We ran AM05 on Ir₂Si [Fm3̄m, no. 225] and found that its theoretical band gap is 0.00 eV.

When K2PdZn2Cl8 [C2/m] is calculated with HSE, the theoretical band gap is 3.37 eV.

We ran HSE on Sc2Ag2Cu2InGa [P-4m2] and found that its theoretical band gap is 0.00 eV.

We ran HSE on NbCo2Sn [Fm-3m] and found that its theoretical band gap is 0.00 eV.

When Hf3ZrRu4 [Fmmm] is calculated with GGA-PBEsol, the theoretical band gap is 0.00 eV.

When ZrSn₃S₆Te₂ [P3m1, no. 156] is calculated with HSE06+D3(BJ), the theoretical band gap is 0.00 eV.

We ran LDA (VWN) on PbMgPF [P4/nmm] and found that its theoretical band gap is 0.79 eV.

We ran LDA on Ca₄H₆BrCl [C2/m, no. 12] (+3% uniaxial strain along [010]) and found that its theoretical band gap is 1.30 eV.

We ran B1WC on Sr₂As₂O₂Se₃ [C2/m, no. 12] and found that its theoretical band gap is 1.50 eV.

We ran HSE on Nb₃Ru [Pm3̄n, no. 223] (+0.5% uniaxial strain along [111]) and found that its theoretical band gap is 0.00 eV.

When HgBiAsSe [R3m, no. 160] (on the lattice of HgInAsSe) is calculated with HSE, the theoretical band gap is 0.00 eV.

We ran TM on Ag₃AuO₆ [P1, no. 1] and found that its theoretical band gap is 0.57 eV.

We ran HSE12s+SOC on CuAgAsO₃ [Pc, no. 7] and found that its theoretical band gap is 2.36 eV.

We ran DD-RSH-CAM on Hf2TeOH2Br2 [Pm] and found that its theoretical band gap is 2.21 eV.

When C₁₀H₄F₂O₂S [Pnma, no. 62] is calculated with LDA, the theoretical band gap is 3.41 eV.

We ran GGA-PBEsol on ordered Al₂Sn₀.₅Si₀.₅Te [I4̄, no. 82] (+2% biaxial strain in the (001) plane) and found that its theoretical band gap is 0.85 eV.

We ran LDA on Cr₄Al₂SiC [P6̄m2, no. 187] (at 6 GPa) and found that its theoretical band gap is 0.00 eV.

We ran LDA on CCl₂OS [P2₁/c, no. 14] and found that its theoretical band gap is 2.61 eV.

We ran PBEsol+SOC on α-iron (spins up-up-down) and found that its theoretical band gap is 0.00 eV. In the lab, Fe (Im-3m) shows a band gap of 0 eV (a metal, no gap).

When ordered Hf₀.₂₅Zr₀.₇₅Si₂ [Cm, no. 8] (Imm2 order) is calculated with HSE12, the theoretical band gap is 0.00 eV.

We ran HISS+SOC on C₆H₈N₂Te₂ [P2₁/c, no. 14] (at 4.5 GPa) and found that its theoretical band gap is 0.00 eV.

We ran WC on Cr₂NiAu [P4/mmm, no. 123] (+2.4% uniaxial strain along [110]) and found that its theoretical band gap is 0.00 eV.

We ran GGA-PBEsol on MgHf₄N₅ [I4/m, no. 87] (+0.75% uniaxial strain along [001]) and found that its theoretical band gap is 0.00 eV.

When Y₄AsSb₂Se [P2/m, no. 10] is calculated with HISS, the theoretical band gap is 0.00 eV.

We ran HSE06+D3 on O₂BrF [Cc, no. 9] (at 2 GPa) and found that its theoretical band gap is 4.26 eV.

We ran HSE on L12 Ni₃Sn (+1% biaxial strain in the (001) plane, other dimensions held) and found that its theoretical band gap is 0.00 eV. As measured, unstrained Ni3Sn (P63/mmc) has a band gap of 0 eV (a metal, no gap).

When BaBiSe₃ [P1̄, no. 2] is calculated with HSE (remark: doubtful: the k-points may have missed a band edge, or a crossing of bands), the theoretical band gap is 0.35 eV. In experiments on BaBiSe3 (orthorhombic BaBiSe3 type, P212121), the band gap is 0.9 eV (powder, 300 K, diffuse reflectance).

When Mn₂CrGeS₆ [R3, no. 146] is calculated with HISS, the theoretical band gap is 0.00 eV.

When boron monosulfide [Fmm2, no. 42] (on the lattice of BSe) is calculated with HSE06+D3, the theoretical band gap is 2.56 eV. Measurements on unstrained BS (rhombohedral layered r-BS, R-3m) find a band gap of 3.1 eV (powder, 300 K, UV-visible absorption spectroscopy).

We ran HSE on Ta3N5 [Cmcm] (+3% uniaxial strain along [001]) and found that its theoretical band gap is 2.15 eV.

We ran r2SCAN+D3(BJ)-ATM on MgPd6In [P4/mmm] and found that its theoretical band gap is 0.00 eV.

When Sc₄Ir₂Zn [R3̄m, no. 166] is calculated with BEEF-vdW, the theoretical band gap is 0.00 eV.